DFT results

With CHGNet 0.3.0+D3(BJ) (machine-learned potential), we obtain for Si3GeN4SeO (#1) (+0.75% biaxial strain in the (100) plane) an energy difference ΔE with respect to the unstrained lattice of 0.793 meV atom⁻¹ and a mean in-plane normal stress in the tension-positive convention of 1.373 GPa.
With vdW-DF, we obtain for GaBN2 (#25) (remark: doubtful) a hole effective mass mh* harmonically averaged over directions of 0.745 mₑ.
With PBE, we obtain for TaInN2F2 (#115) a heat of formation of -1.26 eV per atom.
Calculations on NbTaS5 (#11) with r2SCAN yield a ρ of 3.557 g/cm^3, a ⟨dNN⟩ of 2.257 Å, an a-axis length of 6.104 Å, a unit-cell parameter b of 4.578 Å, a c-axis lattice parameter of 14.51 Å and a lattice angle β of the conventional cell of 90.10 degrees.
With PBE, we obtain for high-temperature clinoenstatite (magnesium metasilicate) an a-axis length of 10.22 Å, a unit-cell parameter b of 8.860 Å, a c-axis lattice parameter of 5.386 Å, a ρ of 2.966 g/cm^3, a ⟨dNN⟩ of 1.718 Å and a lattice angle β of the conventional cell of 112.8 degrees. In the lab, MgSiO3 (enstatite, Pbca) shows a density of 3190 kg/m³.
With PBE, we obtain for bismuth sodium titanate (#12) (+2% biaxial strain in the (100) plane, other dimensions held) an electron band mass of 1.66 mₑ.
Calculations on CaLa2FeO6 (R-3) (on the lattice of SrLa2FeO6) with LDA yield a maximum site-projected spin moment of 1.640 μ_B.
With LAK, we obtain for K2Ca2AsBi (P4mm) a heat of formation of -0.82 eV per atom.
With PBEsol, we obtain for B3NP2 (#44) (+3% biaxial strain in the (100) plane, other dimensions held) a ⟨dNN⟩ of 1.745 Å, a minimum first-shell coordination distance d_min of N of 1.611 Å and a longest N–X distance (X = first-shell neighbor) of 1.748 Å.
Calculations on NiCo2RuSi8 (#12) (+0.5% biaxial strain in the (010) plane) with SevenNet-0 (machine-learned potential) yield an energy difference ΔE with respect to the unstrained lattice of 0.141 meV atom⁻¹ and a mean in-plane normal stress in the tension-positive convention of 0.302 GPa.
With r2SCAN, we obtain for SnTi2Pb3O9 (#99) (-1.6% biaxial strain in the (001) plane) a volume per atom of 13.3 Å³ per atom.
Calculations on wurtzite MgO (P63mc) (+3% biaxial strain in the (11-20) plane) with PBEsol yield an ε⊥ (normal to the (11-20) plane) of -2.710 %.
With PET-OMat-S (machine-learned potential), we obtain for NiHfGeSi (#6) (-1.2% biaxial strain in the (001) plane) a volume per atom of 15.5 Å³ per atom.
With PET-OMat-S (machine-learned potential), we obtain for NaRbO (#129) (at 6 GPa) a volume per atom of 19.1 Å³ per atom.
With LDA, we obtain for Fe4Co3Pd (Im-3m) (on the lattice of Fe4Co3Ni) an electronic density of states near the Fermi level (within about 0.2 eV) of 1.204 states/eV per atom, a spin polarisation in the vicinity of the Fermi level of -74.97 % and a maximum site-projected spin moment of 2.588 μ_B.
Calculations on SnHg2Se2Te (#44) with LAK yield a calculated E_gap of 0.00 eV.
Calculations on Ca2LaCP (P4mm) (+1.5% biaxial strain in the (001) plane) with r2SCAN yield an ε⊥ (normal to the (001) plane) of -1.693 %.
With PBE+D3(BJ), we obtain for Bi3Te2Se (P3m1) (-1.6% biaxial strain in the (0001) plane) (remark: doubtful: the gap is so narrow that the bands may be crossed or inverted) a calculated minimum direct band gap of 0.121 eV.
With PET-OMat-S (machine-learned potential), we obtain for AgFeNiAl (F-43m) a shear modulus (VRH average) of 24.28 GPa, an aggregate Young's modulus Y (VRH) of 68.66 GPa, an elastic tensor component C11 of 140.1 GPa, an elastic tensor component C12 of 129.1 GPa, an elastic tensor component C44 of 57.22 GPa and a Poisson's ratio (Voigt–Reuss–Hill average) of 0.414.
With optB86b-vdW, we obtain for ZnCdO2 (#99) (on the lattice of CdSnO2) (remark: doubtful) an electronic density of states near the Fermi level (within about 0.4 eV) of 0.138 states/eV per atom.
Calculations on In4S3Te3 (#12) with optB88-vdW yield an electronic density of states near the Fermi level (within about 0.2 eV) of 0.169 states/eV per atom.
Calculations on Co3VYSi (#191) with PBE yield a heat of formation of -0.44 eV per atom.
With PBE, we obtain for cubic VSrO3 (spins alternating (111) planes) a volume per atom of 11.5 Å³ per atom. When VSrO3 (Pm-3m) is measured, the volume is 11.35 Å³/atom (diffraction).
With LDA, we obtain for FeScLa2O6 (#123) (remark: doubtful) a maximum site-projected spin moment of 2.037 μ_B.
Calculations on AuBi8Sb (C222) with SCAN yield an electronic density of states near the Fermi level (within about 0.2 eV) of 0.554 states/eV per atom.
Calculations on V4In2BaO12 (#82) with PBE+U yield a heat of formation of -2.30 eV per atom.
With PBEsol, we obtain for SnInAu4 (#146) a heat of formation of -0.10 eV per atom.
With LDA, we obtain for La3Si2 (#127) (at 1 GPa) an electronic density of states near the Fermi level (within about 0.2 eV) of 1.117 states/eV per atom.
With MS2, we obtain for rock salt vanadium monocarbide (at 20 GPa) a calculated E_gap of 0.00 eV. In experiments on VC (NaCl type, Fm-3m) at ambient pressure, the band gap is 0 eV (a metal, no gap).
Calculations on RhCuAl2 (P4/mmm) (+2% biaxial strain in the (001) plane) with PBE yield a volume per atom of 13.7 Å³ per atom.
With PBEsol, we obtain for Ni3CoFe4 (#139) (+3% uniaxial strain along [001]) a net spin moment of 1.63 μ_B/atom.
With PBEsol, we obtain for ZrMnO3 (#148) (+1.6% uniaxial strain along [1-100]) a net spin moment of 0.00 μ_B/atom.